PW91 gives AlH3 [R-3c] a calculated minimum direct energy gap of 2.252 eV. Measurements on it find an optical gap of 3.72 eV (powder, UV-vis diffuse reflectance absorption edge).
SCAN gives AgVTe2 [R-3m] (remark: not the ground state) a density of electronic states g(E) within roughly 0.2 eV on either side of the Fermi level of 0.686 states/eV per atom, a mean Fermi velocity ⟨vF⟩ of 2.155 10⁵ m/s, a spin polarisation in the vicinity of the Fermi level of 85.61 % and a maximum site-projected spin moment of 2.285 Bohr magnetons.
PBEsol predicts that ZnSn2CdO4 [Cm] (on the lattice of ZnSn2GeO4) (remark: doubtful) has a harmonic average of the effective mass of holes over crystal directions of 0.548 m₀.
PBE predicts that rock-salt GaP [Fm-3m, #225] has a density of electronic states g(E) within roughly 0.2 eV on either side of the Fermi level of 0.523 states/eV per atom and a mean Fermi velocity ⟨vF⟩ of 8.257 10⁵ m/s.
PBE predicts that orthorhombic Mn2LiNaS4 [Pmm2, #25] ((001) plane strained biaxially by +1%, remaining dimensions unchanged) (remark: not the ground state) has a density of electronic states g(E) within roughly 0.2 eV on either side of the Fermi level of 0.422 states/eV per atom, a spin polarisation in the vicinity of the Fermi level of 78.75 %, a maximum site-projected spin moment of 3.761 Bohr magnetons, a strain energy of 0.660 meV atom⁻¹ and an average in-plane stress (tensile positive) of 1.040 GPa.
PBEsol predicts that hexagonal CoVGe [P63/mmc, #194] (remark: without LO-TO splitting) has a top zone-centre optical mode of 303 cm^-1.
MACE-MPA-0+D3(BJ) (machine-learned potential) predicts that tetragonal Sb2S2Te [I41md, #109] (remark: doubtful: it relaxed to a cell whose proportions differ from the given one's by over 8%) has a formation energy per atom of -0.10 eV per atom.
PBEsol gives rhombohedral V2CSi [R-3m, #166] ((0001) plane strained biaxially by +2.25%, remaining dimensions unchanged) a mean nearest-neighbour distance of 2.183 angstrom, a minimum first-shell coordination distance d_min of Si of 2.681 angstrom and a longest Si–X distance (X = first-shell neighbor) of 2.936 angstrom.